| formula | symmetry | system | functional | remark | result | experiment |
|---|---|---|---|---|---|---|
| Tm6ReO12 | R-3, #148 | - | r2SCAN | - | average volume per atom 13 A^3/atom | volume 13.15 Å³/atom (diffraction) |
| K2AuP | Cmcm, #63 | - | r2SCAN+rVV10 | - | mean K on-site force constant 31 N/m; mean Au on-site force constant 96 N/m; mean P on-site force constant 111 N/m | - |
| ordered CuIn0.5Al0.5Te2 | I-4, #82 | free holes | r2SCAN with spin–orbit coupling | The undoped crystal's own electrons and holes change the coefficient by 10 μV/K or more up to 10¹⁸ per cm³ at 900 K, and the second set's often at heavier doping and lower temperature too. Those values hang on the gap, and on giving electrons and holes the same relaxation time. r2SCAN usually makes a gap too narrow. HSE06 gives these bands a gap of 1.34 eV | highest power factor normalised by the relaxation time at 300 K 5.8 ×10¹⁰ W/(m K² s); highest power factor normalised by the relaxation time at 600 K 20 ×10¹⁰ W/(m K² s); highest power factor normalised by the relaxation time at 900 K 39 ×10¹⁰ W/(m K² s) | - |
| Ba2ZrTe2S2 | I4/mmm, #139 | at 300 kelvin | r2SCAN+rVV10 | - | median speed of the phonons responsible for heat conduction along the easiest heat-flow direction 1.9 km s⁻¹; median lifetime of the phonons responsible for heat conduction along the easiest heat-flow direction 5.9 ps | - |
| brownmillerite (tetracalcium aluminoferrite) | - | - | r2SCAN+U | - | isochoric specific heat capacity (298 K) 0.706 kJ/(kg K) | - |
| nickel trifluoride | R-3, #148 | - | r2SCAN+U | - | average Ni vibrational frequency ωav 312 cm⁻¹; average F vibrational frequency ωav 343 cm⁻¹ | - |
| ordered Sr0.5Ca0.5GaN | P4mm, #99 | at 300 kelvin | r2SCAN | - | median phonon mean free path for heat conduction 7.0 nm; median vg of heat-carrying phonons 2.4 km s⁻¹; median relaxation time of heat-carrying phonons 3.4 ps | - |
| Pr4NS3Cl3 | P6_3mc, #186 | - | r2SCAN | - | ω_max 541 cm⁻¹; maximum longitudinal phonon frequency at the Gamma point 541 cm⁻¹; average phonon frequency 185 cm⁻¹; Debye temperature θD from the average phonon frequency 355 K; largest gap in the phonon spectrum 169 cm⁻¹; zero-point vibrational energy 34.4 meV per atom | - |
| K6MgO4 | P6_3mc, #186 | negative charge carriers (e⁻) | HSE06 with spin–orbit coupling | - | Seebeck coefficient α for a doping density of 1e+18/cm³ at 900 K -563 μV K⁻¹; Seebeck coefficient α for a doping density of 1e+19/cm³ at 900 K -366 μV K⁻¹; Seebeck coefficient α for a doping density of 1e+20/cm³ at 900 K -180 μV K⁻¹; Seebeck coefficient α for a doping density of 1e+21/cm³ at 900 K -46 μV K⁻¹ | - |
| IrSbS4 | C2/m, #12 | negative charge carriers (e⁻) | r2SCAN with spin–orbit coupling | The undoped crystal's own electrons and holes change the coefficient by 10 μV/K or more up to 10¹⁸ per cm³ at 900 K, and the second set's often at heavier doping and lower temperature too. Those values hang on the gap, and on giving electrons and holes the same relaxation time. r2SCAN usually makes a gap too narrow. HSE06 gives these bands a gap of 1.78 eV | Seebeck coefficient α for a doping density of 1e+18/cm³ at 600 K -680 μV K⁻¹; Seebeck coefficient α for a doping density of 1e+19/cm³ at 600 K -483 μV K⁻¹; Seebeck coefficient α for a doping density of 1e+20/cm³ at 600 K -297 μV K⁻¹; Seebeck coefficient α for a doping density of 1e+21/cm³ at 600 K -143 μV K⁻¹ | - |
| Sr3Fe3N5 | P-1, #2 | - | r2SCAN and HSE06 | - | high-frequency dielectric constant ε∞ 7.12; ionic part of the relative permittivity 11.1; refractive index 2.67; birefringence δ 0.195; normal-incidence reflectivity from ε∞ 0.207; electronic part of the polarisability (αel) 26.1 Å³ per formula unit | - |
| K3GdSi2O7 | P6_3/mcm, #193 | - | r2SCAN | - | magnetization M 0.5 Bohr magnetons per atom | - |
| MnSbO4 | Cmmm, #65 | at 300 kelvin | r2SCAN+U | - | κph ∥ a 34 W/mK; lattice thermal conductivity along the b axis 12 W/mK; κ_lat (c axis) 68 W/mK | - |
| MoBr3 | P63/mcm | at 600 K | r2SCAN+U+rVV10 | - | frequency at which the normalised accumulated lattice thermal conductivity for 100 nm crystallites reaches 50% 49 cm⁻¹; frequency at which the normalised accumulated lattice thermal conductivity for 100 nm crystallites reaches 90% 218 cm⁻¹ | - |
| Li2ZrTeO6 | R3, #146 | - | r2SCAN | - | rms vibrational amplitude of lithium along a single axis at T = 0 K 0.089 Å; rms vibrational amplitude of zirconium along a single axis at T = 0 K 0.033 Å; rms vibrational amplitude of tellurium along a single axis at T = 0 K 0.027 Å; rms vibrational amplitude of oxygen along a single axis at T = 0 K 0.055 Å | - |
| CaLaCoNbO6 | Pc, #7 | at 300 kelvin | r2SCAN+U | - | ω at 50% κph accumulation 53 cm⁻¹; ω at 90% κph accumulation 192 cm⁻¹ | - |
| MgZnTe2 | Pmc21 | - | r2SCAN | - | NLO coefficient d_powder 13.1 pm/V; largest second-harmonic generation d coefficient for all-parallel polarisations 27.0 pm/V; Miller δ 0.095 pm/V | - |
| Zr3Ni4Bi2Sb2 | I-42m, #121 | - | r2SCAN | - | highest polar longitudinal optical phonon frequency 252 cm⁻¹ | - |
| calcite-type scandium borate | - | - | r2SCAN | - | rms displacement of Sc along c at 298 K 0.066 Å; square root of the mean-square displacement (MSD) of Sc along an axis normal to c at 298 K 0.066 Å; rms displacement of B along c at 298 K 0.075 Å; square root of the mean-square displacement (MSD) of B along an axis normal to c at 298 K 0.064 Å; rms displacement of O along c at 298 K 0.086 Å; square root of the mean-square displacement (MSD) of O along an axis normal to c at 298 K 0.070 Å | - |
| K2(H6TeO6)(SeO4) | C2/c | - | r2SCAN | without LO-TO splitting | highest Γ-point phonon frequency 3386 cm⁻¹ | - |
| ScGeF7 | P2_1/m, #11 | - | r2SCAN | has imaginary modes | lowest phonon frequency ω_min (imaginary shown as negative) -58 cm⁻¹; ω_max 740 cm⁻¹; maximum longitudinal phonon frequency at the Gamma point 740 cm⁻¹ | - |
| FeAlO(PO4) | P2_1/c, #14 | - | r2SCAN+U | - | shortest P–O bond length 1.53 Å; shortest Al–O bond length 1.74 Å; shortest Fe–O bond length 2.02 Å | - |
| SrAs2O6 | P-31m, #162 | - | r2SCAN | - | dω_max/dP 5.0 cm-1/GPa; Grueneisen coefficient of the highest-lying vibrational mode 0.77; minimum of −∂ln ωi/∂ln V over modes with ωi ≥ 50 cm-1 0.22; B 117 GPa | - |
| TiSnO4 | Cm | - | r2SCAN | - | average Ti vibrational frequency ωav 294 cm⁻¹; average Sn vibrational frequency ωav 208 cm⁻¹; average O vibrational frequency ωav 454 cm⁻¹ | - |